Neutral antisite zinc on the selenium sublattice in ZnN2H4Se [P21] (32-atom cell, from the pure elements) was studied in r2SCAN (remark: doubtful: it includes the strain energy of another functional's geometry), where its defect formation energy equals 4.74 eV. Within PBE, the RuNiSi2 (010) surface [Pmn21] (5.5 Å film) is found to have a surface energy of 2.64 J/m². Within PBEsol, the delta′-dititanium nitride (101) surface [I41/amd] (11.2 Å film) is found to have a mean distance to the nearest neighbour of 2.002 Å, a distance between the film's outermost nuclei of 9.852 Å and a shortest distance between two atoms of 1.904 Å. Within PBE, bismuth replacing strontium in cubic strontium titanate [Pm-3m] (1 in 8) is found to have a substitution energy of 5.58 eV. Within PBE0@PBE, Y2TaNbO8 [P2] is found to have a theoretical band gap of 6.29 eV. Au3Y3Se4S2 [R3] was studied in WC, where its theoretical band gap equals 0.00 eV. Within PBEsol, KRbY2Cd2As4 [Cm] is found to have a volume of 26.4 Å³ per atom. Within PBEsol, the NbSiC2 (10-10) surface [P63mc] (13.7 Å film) is found to have a work function of 3.48 eV. Within LDA, the LaNiZn (10-10) surface [P-62m] (18.9 Å film) is found to have a work function of 2.99 eV. A free-standing 2D crystal of BiSbSTe2 [R3m] (1 layer) was studied in PBEsol+D3 (remark: doubtful), where its electron affinity equals 4.37 eV. Within r2SCAN, a (100) film of Li2VAlO4 (about 10 Å thick (on the ordered crystal's own axes), with Cr for the outermost V) is found to have a density of states within about 0.2 eV of the Fermi level of 0.246 states/eV per atom, a spin polarisation near the Fermi level of 100 % and a largest spin moment on one atom of 2.628 μB. A neutral zinc-site vacancy in Zn4SnSiO8 [I-4] (28-atom cell) was studied in HSE06, where its theoretical widest gap near the Fermi level equals 2.410 eV, its theoretical gap between filled and empty levels equals 0.423 eV, its net spin moment of the cell equals 2 μB and its largest spin moment on one atom equals 0.657 μB. Manganese replacing cobalt in YCo2B2 [I4/mmm] (1 in 10) was studied in r2SCAN (remark: doubtful: it includes the strain energy of another functional's geometry), where its substitution energy equals 0.79 eV. Within LDA, the (110) surface of cristobalite-like GeSe2 [I-42d] (8.1 Å film) is found to have an ionization potential of 6.20 eV. Within LDA, the ordered ZrSi0.5Ge0.5 (010) surface [P21/m] (3.9 Å film) is found to have a density of states within about 0.2 eV of the Fermi level of 0.738 states/eV per atom. Bi substituting for Ti in a sheet of TiSe2 (14.3% Bi) was studied in GFN1-xTB (tight binding), where its density of states within about 0.4 eV of the Fermi level equals 0.938 states/eV per atom. Nitrogen replacing sulfur (site 2 of 2) in tantalum disulfide [R-3m] (1 in 16) was studied in LDA (remark: doubtful: it includes the strain energy of another functional's geometry), where its substitution energy equals 0.10 eV. Experimentally, SiC (P63mc) has a band gap of 3.2 eV (2H). 2H-SiC [P63mc] was studied in HSEsol, where its theoretical band gap equals 3.12 eV. the zinc-blende Si0.5Ge0.5 (110) surface [F-43m] (4.0 Å film, hydrogen-capped) was studied in PBE, where its distance between the film's outermost nuclei other than H equals 1.928 Å and its shortest distance between two atoms other than H equals 2.404 Å. In experiments on BaSe (cubic, Fm-3m), the ionisation energy is 4.7 eV (298 K, photoelectric threshold). the rock-salt barium selenide (001) surface (10.0 Å film) was studied in r2SCAN, where its ionization potential equals 4.43 eV. Tin replacing hafnium (site 1 of 3) in Hf3SSe5 [P3m1] (1 in 12) was studied in r2SCAN (remark: doubtful: it includes the strain energy of another functional's geometry), where its substitution energy equals 4.12 eV. Within PET-MAD-S 1.6 (machine-learned potential), GaAlNP [R3m] is found to have a shear modulus (Hill average) of 60.07 GPa, a Young's modulus (Hill average) of 152.4 GPa, an elastic constant C11 of 183.2 GPa, an elastic constant C12 of 54.72 GPa, an elastic constant C13 of 67.20 GPa and an elastic constant C33 of 262.2 GPa. Within PBE+D3(BJ), niobium replacing zirconium in ZrSnS4 [P-3m1] (25% Nb) is found to have a lattice constant a of 3.616 Å, a lattice constant c of 23.00 Å, a mean distance from the doped site to its 6 nearest neighbours of 2.522 Å and a change in volume per atom of -1.983 %. Experiment gives PtCoO2 (R-3m) a band gap of 0 eV (delafossite 3R, metallic, no gap). PtCoO2 [R-3m] was studied in PW91, where its theoretical band gap equals 0.00 eV.